Formula  Symmetry  Method  Volume [Å³/atom]  observed
YCuSi2  Cmcm  DFT (r2SCAN)  16.8  -
BiPS4 (bismuth thiophosphate)  Ibca  r2SCAN+rVV10  23.9  volume 24.13 Å³/atom (diffraction)
CsNbCl6  C2/c  r2SCAN+rVV10  28.1  -
MgAc2O2  I4/mmm  DFT (r2SCAN)  28.1  -
Sc2SeS2  Fddd  r2SCAN+rVV10  22.0  -
Sr2GeO4 (strontium orthogermanate)  I4/mmm  hybrid DFT (HSE06)  12.9  -
Zn4RhNi3  Pmmm  DFT (r2SCAN)  12.0  -
PdMnSb6  C2/m  DFT (r2SCAN)  26.9  -
InSbSe3  P21/m  r2SCAN+rVV10  26.9  -
BaIn4Te7  Pc  r2SCAN+rVV10  37.6  -
Pd2Te  Pnma  DFT (r2SCAN)  19.0  -
Cu2GeTeS2  Imm2  r2SCAN+rVV10  20.6  -